Calculated properties

| compound | space group | system | method | remark | result | measured |
|---|---|---|---|---|---|---|
| Pb2GeSiO8 | Cmm2 | - | MACE-MPA-0 (machine-learned potential) | - | volume per atom 11.6 Å³/atom | - |
| TaRuAgCo | Pmmm | - | PET-OMat-S (machine-learned potential) | - | volume per atom 14.6 Å³/atom | - |
| CoCu3 | Cmmm | +1% uniaxial strain along [100] | PBEsol | - | magnetic moment per atom 0.33 μB per atom | - |
| γ-Ta2Ba4O9 | #176 | under biaxial strain of +2.4% in the (0001) plane, other dimensions fixed | HSEsol | - | calculated band gap Eg 5.51 eV | - |
| zircon-type YPO4 | - | - | r2SCAN | - | calculated band gap Eg 6.59 eV | optical gap 8.55 eV (powder, 7 K, exciton peak in VUV luminescence excitation spectrum) |
| GeBi2Te4 | R-3m | - | r2SCAN | doubtful: it includes the strain energy of another functional's geometry | ΔHf 0.02 eV per atom | formation enthalpy -149.8 kJ/mol (298 K, EMF) |
| LaB12Pb | #123 | biaxially strained by +1% in the (001) plane | PET-MAD-S 1.6 (machine-learned potential) | - | energy relative to the unstrained structure 2.517 meV atom⁻¹; ⟨σ∥⟩ (tension positive) 3.822 GPa | - |
| AlGaTlP3 | #44 | - | HSE06@PBE | - | calculated band gap Eg 1.62 eV | - |
| MoSSe | - | 2D form, both in-plane lattice constants changed by +2% | GFN1-xTB (tight binding) | - | lowest Γ-point phonon frequency excluding acoustic modes (imaginary reported as negative) 169.2 cm⁻¹ | - |
| FeY2NaO6 | #148 | under uniaxial strain of -1.5% in the [0001] direction | mBJ | - | average electron effective mass 2.76 m_0 | - |
| In2Sb2SeTe5 | Cm | - | PBE+D3(BJ) | - | mean distance d_avg of the 6 nearest atoms from the In site 3.010 Å | - |
| Mo5W | #123 | under uniaxial strain of -1.6% in the [001] direction | MACE-MPA-0 (machine-learned potential) | - | volume per atom 15.6 Å³/atom | - |
| alpha′-FeCo | - | biaxially strained by -1% in the (001) plane | r2SCAN+rVV10 | - | N(E) within ~0.2 eV of EF 0.345 states/eV per atom; average vF 6.739 10⁵ m/s; spin polarization near the Fermi level -22.56 %; highest spin moment of any atom 3.025 μ_B | unstrained FeCo (Pm-3m): ordered moment 2.8 μB (for Fe, ordered alloy, approximate, neutron diffraction and magnetization) |
| NaSbSe2 | #166 | - | GLLB-SC | - | calculated band gap Eg 1.41 eV | NaSbSe2 (Fm-3m): band gap 1.3 eV (298 K, approximate) |
| MnTiCaSrO6 | #47 | - | MACE-MPA-0 (machine-learned potential) | - | volume per atom 11.6 Å³/atom | - |
| Sb2Te3 | - | sheet | revPBE+D3(BJ) | - | lowest Γ-point phonon frequency excluding acoustic modes (imaginary reported as negative) 51.30 cm⁻¹ | - |